Computed values

formula & space group & system & functional & result & measured \\
\hline
Al$_3$BC & #73 & - & r²SCAN & shear modulus 127 GPa; Young's modulus 295 GPa & - \\
Na2Ga2SiSe6 & I4/mcm & - & r2SCAN+rVV10 & shear modulus 11 GPa; Young's modulus 30 GPa & - \\
Gd$_3$InO$_6$ (gadolinium indium oxide) & #148 & (11$\bar{2}$3) surface & r²SCAN & surface energy 1.24 J/m² & - \\
Ti$_{33}$Ge$_2$Si$_{13}$ & #97 & - & r²SCAN & shear modulus 93 GPa; Young's modulus 229 GPa & - \\
Al$_3$TaN$_4$ (aluminum tantalum nitride) & #156 & (11$\bar{2}$1) surface & r²SCAN & surface energy 2.12 J/m² & - \\
GaAlO$_3$ (gallium aluminum oxide) & #161 & - & evGW0 from r2SCAN & least direct gap by evGW0 7.28 eV & GaAlO3 (alloy, R-3c): band gap = 6.45 eV (film, XPS energy-loss onset) \\
(100)-oriented rock-salt argentous fluoride surface & - & - & r²SCAN & adsorption energy of whole H2 in r2SCAN -0.09 eV & - \\
Ca$_3$MgHfSi$_3$O$_{12}$ & #206 & - & r²SCAN & energy of formation -3.34 eV per atom & - \\